{"compound": "HfZrSn2S8", "space_group": "C2/m", "method": "r2SCAN-L", "remark": "doubtful: it includes the strain energy of another functional's geometry", "formation energy [eV/atom]": -1.1}
{"compound": "Rh7Nb", "space_group": "Fm-3m", "method": "BLYP", "formation energy [eV/atom]": -0.2}
{"compound": "ZnRhIrTa", "space_group": "I-4m2", "method": "r²SCAN", "formation energy [eV/atom]": -0.7}
{"compound": "Zn3PtMg2", "space_group": "R-3m", "method": "BLYP", "formation energy [eV/atom]": -0.5}
{"compound": "AlGaAs2", "space_group": "P2_1/m", "method": "GGA-PBEsol", "formation energy [eV/atom]": -0.2}
{"compound": "Li6TeO6", "space_group": "R-3", "method": "r²SCAN", "formation energy [eV/atom]": -1.9}
{"compound": "MoTiC", "space_group": "Pmn2_1", "method": "r2SCAN+SOC", "formation energy [eV/atom]": -0.6}
{"compound": "GaCo2Fe", "space_group": "Fm-3m", "method": "PET-OMat-S (machine-learned potential)", "formation energy [eV/atom]": -0.2, "experiment": "formation enthalpy -103 kJ/mol (give or take 0.027, at 298 K, by direct synthesis calorimetry)"}
{"compound": "AgAu2Cu9", "space_group": "P-3m1", "method": "optPBE-vdW", "formation energy [eV/atom]": 0.0}
{"compound": "Zn3Al", "space_group": "R-3m", "method": "rMS-RPBEl", "formation energy [eV/atom]": 0.0}
{"compound": "Bi3Zn4Ba2P", "space_group": "C222", "method": "r2SCAN+SOC", "remark": "doubtful: it includes the strain energy of another functional's geometry", "formation energy [eV/atom]": -0.4}
{"compound": "Sc2SeP", "space_group": "R-3m", "method": "r²SCAN", "formation energy [eV/atom]": -1.9}
{"compound": "GaCo2Ge", "space_group": "Fm-3m", "method": "MACE-MPA-0 (machine-learned potential)", "formation energy [eV/atom]": -0.2}
{"compound": "Al6AsP3Sb2", "space_group": "P1", "method": "GGA-PBEsol", "formation energy [eV/atom]": -0.4}
{"compound": "MgZrIrCo", "space_group": "F-43m", "method": "GGA-PBEsol", "formation energy [eV/atom]": -0.5}
{"compound": "InAu3", "space_group": "Pmm2", "method": "MS-PBEl", "formation energy [eV/atom]": -0.1}